Formula; Space group; Case; Theory; Remark; Result; lab value
Co9Si4B2; I-42m; interstitial F; DFT (r2SCAN); with the framework broken; F binding energy (one added atom) 0.69 eV; -
rhombohedral Zr₂Zn₃Al; R3̄m; (011̄2) surface; DFT (r2SCAN); -; surface formation energy 1.86 J/m²; -
Rh16Pt7Cu; Cm; -; DFT (r2SCAN); -; net magnetization 0.00 μB/atom; -
Ca3Sc4O9; R3; -; DFT (r2SCAN); -; bulk elastic modulus 145 GPa; -
triclinic RhCd₁₂As₂₃; P1; (100) surface; r²SCAN+rVV10; may be polar; surface formation energy 0.70 J/m²; -
monoclinic ZrSi₂O₆; C2/c; (111̄) surface; DFT (r2SCAN); -; surface formation energy 1.00 J/m²; -
orthorhombic Li₃BS₃; Pnma; -; r²SCAN+rVV10; -; "modulus of rigidity (G) 13 GPa; Young's modulus 34 GPa"; -
Mg3MoN4; Pmn21; neutral N vacancy; DFT (r2SCAN); -; net moment change per monovacancy (ΔM_vac) 1 μB; -
tetragonal ordered Mg₀.₅Cd₀.₅SiP₂; I4̄; (103) surface; DFT (r2SCAN); -; surface formation energy 0.99 J/m²; -
LiGaGe; P63mc; (21-30) surface; DFT (r2SCAN); -; work function Φ 3.89 eV; -
cubic CoIrBe₂; Fm3̄m; (100) surface; DFT (r2SCAN); -; surface formation energy 2.46 J/m²; -
hexagonal LaNi₂Rh₃; P6/mmm; (303̄1) surface, non-spin-polarized; DFT (r2SCAN); -; work function Φ 3.99 eV; -
orthorhombic Ni₃IrGe₂; Pmc2₁; -; DFT (r2SCAN); -; net magnetization 0.00 μB/atom; -
orthorhombic SrNb₂O₆; Pbam; -; hybrid DFT (HSE06); -; calculated energy gap 4.12 eV; SrNb2O6 (P21/c): band gap 4.18 eV (powder, UV-vis diffuse reflectance absorption edge)
La4Ge3; I-43d; -; DFT (r2SCAN); -; "modulus of rigidity (G) 30 GPa; Young's modulus 76 GPa"; -
rhombohedral Ca₆Co₃RhO₁₂; R3̄; -; r²SCAN+U; -; formation energy -2.35 eV per atom; -